Simulation summary

Formula & Symmetry & System & experiment & Theory & Remark & Result \\
\hline
HgGeS & - & (11-20) surface slab, ≈9-Å-thick layer & - & SOGGA & - & valence band maximum below the vacuum level 4.80 eV \\
Zr4N3 & P-1, no. 2 & P_{N} (site 1 of 2), 1 in every 12 substituted & - & r2SCAN & - & substitution energy E_sub 2.50 eV \\
YGe2TaO8 & I-4m2, no. 119 & - & - & PBEsol & - & bulk modulus B0 200 GPa \\
ZnSnPSb & Cc, no. 9 & - & - & PBEsol & - & E_f -0.08 eV per atom \\
Cu4In2SnBi & Pmm2, no. 25 & - & - & r2SCAN & - & density of states within about 0.4 eV of the Fermi energy 0.304 states/eV per atom; VRH shear modulus G 35.37 GPa; E_Hill 93.14 GPa; ΔH_mix relative to Cu4Sn3Bi (Pmm2) and Cu4In3Bi (Pmm2) -18.50 meV atom⁻¹; Hill-averaged Poisson ratio 0.317; isotropic aggregate VP 3.865 km s⁻¹ \\
NaZnSO4F & C2/c & neutral Na vacancy, 32-atom cell, from the pure elements & - & r2SCAN & - & E_form 5.67 eV \\
Hf3Zr2C2N3 & C2/m & Ti substituting for Hf (next to 3 C and 3 N), 1 in 9 & - & SCAN+rVV10 & - & density of states within about 0.4 eV of the Fermi energy 0.224 states/eV per atom \\
(110) NbW4 surface & C2/m, no. 12 & 8.5 Å thin film & - & r²SCAN+SOC & - & specific surface energy 3.72 J/m^2 \\
Co5Pt6Cu & - & (010) surface slab, ~11 Å slab cut parallel to {110} of the tetragonal parent structure, with Ir occupying the outermost Co sites & - & optB88-vdW & - & density of states within about 0.2 eV of the Fermi energy 1.288 states/eV per atom; spin polarisation in the vicinity of the Fermi level -14.30 %; maximum site-projected spin moment 1.789 μB \\
LaYRh4Si4 & P4/mmm, no. 123 & - & - & r²SCAN+SOC & - & density of states within about 0.4 eV of the Fermi energy 0.445 states/eV per atom \\
MoMnFeAl & P4mm, no. 99 & Mn-site vanadium, 1 in every 8 substituted & - & LDA & doubtful: it includes the strain energy of another functional's geometry & substitution energy E_sub 0.45 eV \\
(11-20) Mg2Pd4In3 surface & P-3m1, no. 164 & 9.1 Å thin film & - & vdW-DF2 & - & E_vac − EF 4.53 eV \\
Cd5S3Te2 & Cm, no. 8 & neutral V_{S} (site 2 of 3), supercell of 30 atoms & - & HSE06 & - & average outward displacement of the defect's nearest neighbors -0.175 Å; maximum displacement of a host atom from its unrelaxed position 0.745 Å \\
Pt4Pd4Zn & I4/mmm & (110) surface, 5.8 Å film & - & r2SCAN & - & density of states within about 0.2 eV of the Fermi energy 1.248 states/eV per atom \\
MgSb2 & Cmce, no. 64 & - & - & SOGGA & doubtful: it includes the strain energy of another functional's geometry & E_f -0.09 eV per atom \\
Ta3W & R-3m, no. 166 & neutral V_{W}, supercell of 32 atoms & - & r2SCAN & - & average outward displacement of the defect's nearest neighbors -0.104 Å; maximum displacement of a host atom from its unrelaxed position 0.137 Å \\
scandium orthoaluminate perovskite & Pnma, no. 62 & - & volume 9.30 Å³/atom (293 K, diffraction) & SevenNet-0 (machine-learned potential) & - & average volume per atom 9.6 Å³ per atom \\
WPtAu & P4/nmm & - & - & PET-OMat-S (machine-learned potential) & - & VRH shear modulus G 51.65 GPa; E_Hill 142.4 GPa; stiffness matrix element C11 368.4 GPa; stiffness matrix element C12 130.2 GPa; stiffness matrix element C13 135.8 GPa; stiffness matrix element C33 251.5 GPa \\
CoNiCu3 & Cm & - & - & r2SCAN & - & isotropic aggregate VP 5.504 km s⁻¹; aggregate shear-wave velocity VS 2.807 km s⁻¹; Debye characteristic temperature from elastic data 419.6 K \\
CoNiSi & Pnma, no. 62 & - & - & PBEsol & - & E_f -0.57 eV per atom \\
FeTeSe & P2/m, no. 10 & Cl_{Se}, 1 in every 8 substituted & - & PBEsol+DMFT & - & highest long-lived on-site d-electron moment in the paramagnetic (PM) phase 0.359 μB; largest unscreened (instantaneous) d-shell local moment 1.668 μB \\
Hf2TaS4Se2 & P-3m1 & - & - & r²SCAN+D3(BJ) & - & density of states within about 0.4 eV of the Fermi energy 0.257 states/eV per atom \\
(100) PtTe5 surface & P2/m, no. 10 & 20.4 Å thin film & - & LDA & doubtful: it includes the strain energy of another functional's geometry & specific surface energy 0.42 J/m^2 \\
Sr2Rh4Sn3Sb & P-4m2, no. 115 & - & - & HSE06 & - & density of states within about 0.4 eV of the Fermi energy 0.419 states/eV per atom \\
Mn2AgAl3 & P4/mmm, no. 123 & - & - & HSE06 & doubtful: it includes the strain energy of another functional's geometry & E_f -0.07 eV per atom \\
BaCaZn & P4/nmm, no. 129 & Cu_{Zn}, 1 in every 8 substituted & - & r2SCAN & - & substitution energy E_sub 0.57 eV \\
Ta3NbC2N2 & P3m1, no. 156 & neutral V_{Nb}, relative to the pure elements, supercell of 32 atoms & - & r2SCAN & - & E_form 3.21 eV \\
ScInGa2Al3N7 & Cm, no. 8 & - & - & MS0 & doubtful: it includes the strain energy of another functional's geometry & ΔH_mix relative to ScGa3Al3N7 (Cm) and ScIn3Al3N7 (Cm) 3.252 meV atom⁻¹ \\
(10-10) La3CoAl3Si2 surface & P-62m, no. 189 & 6.1 Å thin film & - & HSE06 & - & calculated energy gap 0.00 eV \\
thallous nitrite & P3_121, no. 152 & - & - & PBEsol & - & average volume per atom 15.9 Å³ per atom \\
(100) SrMg2PtIn surface & I4mm, no. 107 & 10.9 Å thin film & - & PBEsol & - & E_vac − EF 3.29 eV \\
CrTi2ZrN4 & P4/mmm, no. 123 & Nb_{Zr}, 1 in every 4 substituted & - & HSE06 & - & maximum site-projected spin moment 2.580 μB \\